Computed values

* MgAl$_{2}$SiO$_{6}$ in P-3m1, No. 164: PBEsol+D3(BJ) average volume per atom 10 Å³ per atom
* Ti$_{2}$Ta$_{2}$Co$_{5}$Ni in P4mm, No. 99, -1% uniaxial strain along [001]: PET-OMat-S (machine-learned potential) average volume per atom 13 Å³ per atom
* ordered InGa$_{0.5}$Al$_{0.5}$O$_{3}$ in R3, No. 146, +2% biaxial strain in the (11-20) plane: SevenNet-l3i5 (machine-learned potential) average volume per atom 11 Å³ per atom
* ordered Ga$_{0.875}$Al$_{0.125}$P$_{0.75}$Sb$_{0.25}$ in Pm, No. 6, -3% biaxial strain in the (001) plane: MACE-MPA-0 (machine-learned potential) average volume per atom 22 Å³ per atom
* TlRbNiF$_{4}$ in I4mm, No. 107: DFT (PBEsol) average volume per atom 16 Å³ per atom
* LaCuOS (lanthanum copper oxysulfide) in P4/nmm, No. 129: MACE-MPA-0 (machine-learned potential) average volume per atom 17 Å³ per atom [measured: volume 17.00 Å³/atom (diffraction)]
* hexagonal cadmium selenide, +1% uniaxial strain along [0001]: Stillinger-Weber (force field) average volume per atom 28 Å³ per atom [measured: unstrained CdSe (P63mc): volume 28.05 Å³/atom (diffraction)]
* Hf$_{4}$AgCu in C2/m, No. 12: DFT (PBEsol) average volume per atom 19 Å³ per atom
* Mg2STe in P3m1: PET-OMAD-S (machine-learned potential) average volume per atom 27 Å³ per atom
* ZnZr2 in I4/mmm: DFT-LDA average volume per atom 19 Å³ per atom
* AuCuAl in P3m1, No. 156, at 9 GPa: r2SCAN meta-GGA average volume per atom 14 Å³ per atom
* M'-yttrium tantalate in P2/c, No. 13, +2% uniaxial strain along [001]: DFT (PBEsol) average volume per atom 12 Å³ per atom [measured: unstrained YTaO4 (P2/c): volume 12.21 Å³/atom (diffraction)]
* Ni$_{4}$MgSn in P-6m2, No. 187, at 10 GPa: DFT (PBEsol) average volume per atom 12 Å³ per atom
* Rb2TeCl6 in Fm-3m: MACE-MPA-0 (machine-learned potential) average volume per atom 33 Å³ per atom [measured: volume 29.66 Å³/atom (diffraction)]
* Lu$_{2}$Co$_{3}$Si$_{5}$ in Ibam, No. 72: PET-OMat-S (machine-learned potential) average volume per atom 14 Å³ per atom
* Nb$_{2}$W$_{5}$ in C2/m, No. 12, +1% uniaxial strain along [100]: DFT (PBEsol) average volume per atom 16 Å³ per atom